First-principles data

Formula, Space group, System, Functional, Remark, Result, experimental value
K2Ca2AsSb, P4mm, -, LDA, -, K0 23 GPa, -
GaAlO3, "R32, #155", -, WC, -, calculated energy gap 3.7 eV, "GaAlO3 (alloy, R-3c): band gap = 6.45 eV (film, XPS energy-loss onset)"
vanadium diselenide, -, "2D slab, in-plane strain: +2%, biaxial", SevenNet-0 (machine-learned potential), without LO-TO splitting, highest optical phonon frequency at Γ 273 cm-1, -
Zn3SeTe2, "C222_1, #20", -, MACE-MPA-0 (machine-learned potential), -, average volume per atom 28 A^3/atom, -
cobalt ferrite, "Fd-3m, #227", at a pressure of 5 GPa, GGA-PBE, -, electronic DOS in a window of about ±0.4 eV centered on the Fermi energy 1.167 states/eV per atom; spin polarization near the Fermi level -29.09 %; maximum local spin moment 1.292 μB, -
europium(II) telluride, "Fm-3m, #225", [111] axis strained uniaxially by +1%, GGA-PBEsol, -, length of lattice vector a 6.381 angstrom; crystallographic density Dx 7.149 g/cm³; average nearest-neighbor distance 3.190 angstrom; min. Eu–1NN distance 3.190 angstrom; distance from Eu to its farthest first-shell neighbor 3.190 angstrom; average strain perpendicular to the loading direction -0.322 %, "unstrained EuTe (NaCl type, Fm-3m): a = 6.6 Å (298 K); unstrained EuTe (rock salt, Fm-3m): density = 6.45 g/cm³"
ordered Hf0.2Zr0.8O2, "I4/mmm, #139", "-2.25% equibiaxial strain in (001), other strain components zero", SevenNet-l3i5+D3(BJ) (machine-learned potential), -, energy difference ΔE with respect to the unstrained lattice 19.59 meV per atom; avg. in-plane stress (+ = tension) -12.53 GPa, -
CsCl-type LiHg, "Pm-3m, #221", [110] axis strained uniaxially by +0.75%, PET-OMat-S (machine-learned potential), -, energy difference ΔE with respect to the unstrained lattice 0.193 meV per atom; uniaxial stress (tension positive) 0.441 GPa, -